crystal  symmetry  case  theory  remark  K0 [GPa]  experimental value
B3Ca4GdO10  Cm  -  HSE  -  104  -
gamma-CuBr  F-43m  -  revPBE+D3  -  52  bulk modulus = 36.6 GPa (powder, high-pressure neutron diffraction)
NaCaB5O6(OH)6·5H2O  P-1  -  B3LYP, Reuss's bound, as under hydrostatic pressure  -  29  -
rutile F2Ni  -  -  vdW-DF-cx  -  119  bulk modulus = 119.7 GPa (single crystal, Voigt-Reuss-Hill average of measured single-crystal constants)
cubic Laves phase Cr2Nb  -  -  PBE+D3  -  243  bulk modulus = 229.4 GPa (experiment quoted from Chu et al. 1995)
hcp Sc  P63/mmc  -  RPBE  -  51  bulk modulus = 56.6 GPa (CRC Handbook value)
rhodochrosite (CMnO3)  R-3c  -  vdW-DF2, Reuss's bound, as under hydrostatic pressure  -  91  bulk modulus = 107 GPa
beta-brass (CuZn)  Pm-3m  -  HSE  -  112  bulk modulus = 116 GPa
wurtzite AlN  P63mc  on the r2SCAN structure  AFQMC, under hydrostatic pressure  in a supercell of 12 atoms, carried to the infinite crystal by the RPA  206  bulk modulus = 194 GPa (4-coordinated)
rhombohedral BiFeO3  -  -  LAK, Reuss's bound, as under hydrostatic pressure  -  87  bulk modulus = 100 GPa (powder, synchrotron XRD in a diamond anvil cell at room temperature)
dimorphite (As4S3)  -  -  r²SCAN  -  6  bulk modulus = 17 GPa (dimorphite, static compression)
Ca2N  R-3m  -  rev-vdW-DF2, Reuss's bound, as under hydrostatic pressure  -  34  bulk modulus = 45 GPa (synchrotron powder XRD in a diamond-anvil cell at room temperature)
BFeO4Pb  Pnma  -  B3LYP, Reuss's bound, as under hydrostatic pressure  -  48  -
CeCu2Si2  I4/mmm  -  rev-vdW-DF2  -  117  bulk modulus = 125 GPa
trippkeite (As2CuO4)  -  -  optB86b-vdW  -  35  -
fluorite-type Cl2Sr  Fm-3m  -  r2SCAN0  -  38  bulk modulus = 36 GPa (fluorite, 298 K, isothermal, from single-crystal constants, Brillouin scattering elastic constants)